DFT results

Within GGA-PBEsol, Sc5Co4Sb in P4/mmm (FM) is found to have a mean density of states in a window of roughly ±0.4 eV centred on E_F of 0.562 states/eV per atom, a spin polarization near E_F of 2.64 % and a maximum site-projected spin moment of 0.363 μ_B. CoAl2Si2 in C2/m was studied in SCAN, where its mean density of states in a window of roughly ±0.2 eV centred on E_F equals 0.275 states/eV per atom. Y2Pt4ZnGa3 in P-4m2 was studied in mBEEF, where its calculated band-gap energy equals 0.00 eV. Within r2SCAN+D3(BJ), C2N2S2Se in Pnma is found to have a mean atomic volume of 19.2 Å³ per atom. In experiments on C2N2S2Se (Pnma), the volume is 20.37 Å³/atom (diffraction). Li7Au2 in P-31m was studied in MACE-MPA-0 (machine-learned potential), where its mean atomic volume equals 17.2 Å³ per atom. Within MACE-MPA-0 (machine-learned potential), Ag4Al in R-3m (using the Ag4Sn cell parameters) is found to have a B_0 of 37 GPa. zinc telluride in P42/mnm (sheared by +1.5% between the [110] and [001] axes) was studied in Stillinger-Weber (force field), where its E(ε) − E(0) equals 0.448 meV/atom and its shear component of the stress tensor equals 0.307 GPa. Within r²SCAN, Ta2MoO8 in Cmm2 (sheared by +4.5% between the [010] and [001] axes) (remark: doubtful: the cells may differ in a second way, such as a distortion that only some of them made, so their differences needn't come from the stated change) is found to have a mean nearest-neighbour distance of 1.868 Å.